Calculated properties

Compound  Space group  System  Functional  Remark  Result  lab value
Sr2TiPtO6  I4/m, #87  -  HSE06 hybrid DFT  -  atomic volume 12.0 A^3/atom  -
CaF2-type platinum dialuminide  -  +2.4% uniaxial strain parallel to [111]  SevenNet-l3i5 (machine-learned potential)  without LO-TO splitting  highest phonon wavenumber at q = 0 (without LO–TO splitting) 239 cm-1  -
Cd3ZnTe4  R3m, #160  -  DFT (PBEsol)  -  frequency of the lowest Γ-point optical mode (negative values denote imaginary frequencies) 24.44 cm-1  -
HfZrGe2O8  I-4m2  -  r2SCAN meta-GGA  -  volumetric mass density 6.426 g/cm^3; mean nearest-neighbour (NN) spacing 1.806 Å; a 6.692 Å; c-axis lattice parameter 6.267 Å; avg. distance from Zr to its 8 NNs 2.215 Å; avg. distance from Hf to its 8 NNs 2.204 Å  -
Zr6Ta3Ir2Rh  Cmmm, #65  under biaxial strain of +0.75% in the (100) plane  r2SCAN meta-GGA  -  atomic volume 19.1 A^3/atom  -
barium trisulfide (BaS3)  P-421m, #113  -  DFT (PBEsol)  -  atomic volume 23.6 A^3/atom  BaS3 (P21212): volume = 24.16 Å³/atom (diffraction)
Cd3SSeTe  Imm2  -  MVS  -  hole conductivity effective mass (directional harmonic mean) 0.378 mₑ  -
Ca2YAgSe4  P2/m, #10  -  r2SCAN+D3(BJ)-ATM  -  hole conductivity effective mass (directional harmonic mean) 0.565 mₑ  -